compound; space group; system; measured; theory; remark; result
Au1 Ga1 Se1 Te1; I212121; -; -; DFT (r2SCAN); -; mean Se–neighbor distance (4 nearest neighbors) 2.570 Å
Cu4 Ti3; I4/mmm; -; -; DFT (r2SCAN); without LO-TO splitting; maximum zone-center phonon frequency (no LO-TO splitting) 322 cm^-1
BaSe3; P-421m; at 1 GPa; BaSe3 (P-421m) at ambient pressure: band gap 1.6 eV (powder, optical absorption edge); GLLB-SC; -; calculated E_g 2.1 eV
Na6 S2 Se1; I4/mmm; -; -; HISS; doubtful; m_h* (harmonic average over directions) 1.662 m_e
B1 Pb1 Ti3; Pm-3m; -; -; DFT (r2SCAN); -; "mass density 7.369 g/cm^3; average nearest-neighbour interatomic distance 2.347 Å; cell parameter a 4.335 Å; Pb-site bond length averaged over the 12 nearest neighbours 3.066 Å"
Cd2 Mg2 S1 Te3; Pmm2; -; -; DFT (r2SCAN); -; volume 32 Å3/atom
Bi1 Cu2 La1 O2 Se2; P4mm; +1.5% biaxial strain in the (100) plane; -; DFT (r2SCAN); -; "strain energy 3.630 meV atom⁻¹; direction-averaged in-plane stress σ_ip (positive for tension) 2.141 GPa"
half-Heusler TaPtGa; -; -; -; DFT (LDA); -; lowest zone-centre optic mode frequency (negative when imaginary) 177.8 cm^-1
Nb1 Ni1 Si2; P4/nmm; -; -; LDA (VWN); -; magnetic moment per atom 0.0 Bohr magnetons per atom
K1 Na2 O4 Sb1; I-42m; -; -; DFT (PBEsol); without LO-TO splitting; maximum zone-center phonon frequency (no LO-TO splitting) 696 cm^-1
Hg1 Mg1 Se2 Te2 Zn2; C2; -; -; r2SCAN+D4; -; m_e* 0.12 m_e
Mg2Y3Sn; P-3m1; -; -; r2SCAN+SOC; -; volume 27 Å3/atom
Hf1 Nb1 Sn1; I4/mmm; -; -; N12; without LO-TO splitting; maximum zone-center phonon frequency (no LO-TO splitting) 251 cm^-1
KMg2Cd2P3; R-3m; -; -; hybrid DFT (HSE06); -; ΔE_f -0.5 eV/atom
Cd3 Hg2 S4 Te1; Imm2; -1.5% biaxial strain in the (100) plane; -; hybrid DFT (HSE06); -; calculated minimum direct energy gap 0.791 eV
RbMg4As3; P4/mmm; -; -; DFT (r2SCAN); -; calculated minimum direct energy gap 1.733 eV
Ge1 Mg4 Mn4 Si3; I4mm; +1% uniaxial strain along [110]; -; DFT (PBEsol); not the ground state; "density of states N(E) averaged over approximately E_F ± 0.4 eV 0.550 states/eV per atom; spin polarisation of the electronic states near the Fermi level -11.10 %; highest spin moment of any atom 1.803 Bohr magnetons; strain energy 0.497 meV atom⁻¹; uniaxial stress (+ tensile, − compressive) 1.067 GPa"
C1 Ge8 Si1; Imm2; -; -; DFT (r2SCAN); -; "cell parameter a 3.840 Å; b-axis lattice constant 3.842 Å; unit cell dimension c 27.28 Å; mass density 5.125 g/cm^3; average nearest-neighbour interatomic distance 2.333 Å; d_min(C–first shell) 2.187 Å"
As2 Cs1 Hg2 Rb1; P-3m1; -; -; DFT (PBEsol); -; ΔE_f -0.4 eV/atom
Ag2 Al2 S3 Se1; C2; -; -; DFT (PBEsol); -; ΔE_f -0.7 eV/atom
Al1 In1 N2; P3m1; -1.6% uniaxial strain along [1-100]; -; PET-MAD-S 1.6 (machine-learned potential); -; "κ_l,avg (300 K) 97.78 W m⁻¹ K⁻¹; κ_ph(300 K) perpendicular to the c axis 108.3 W m⁻¹ K⁻¹; c-axis lattice thermal conductivity at room temperature 76.73 W m⁻¹ K⁻¹; average lattice thermal conductivity of the isotopically pure crystal at room temperature 99.00 W m⁻¹ K⁻¹"
Ni6Ga4AlTl; I4/mmm; -; -; BLYP; -; density of states N(E) averaged over approximately E_F ± 0.4 eV 0.425 states/eV per atom
B5P4Sb; Imm2; -; -; GFN1-xTB (tight binding); -; "arithmetic mean of the Voigt and Reuss shear moduli 121.7 GPa; E_VRH 288.6 GPa; Poisson's ratio ν_H in the Hill approximation 0.185; empirically estimated Vickers hardness 18.38 GPa; longitudinal sound velocity v_l (polycrystalline) 8.983 km/s; polycrystalline transverse sound velocity 5.583 km/s"
Br2 Fr1 Tl1; R-3m; -; -; DFT (PBEsol); -; "mean clamped-ion dielectric constant 3.667; long-wavelength refractive index n_∞ averaged over polarisation directions 1.915; linear birefringence (e-ray index minus o-ray index) -0.061"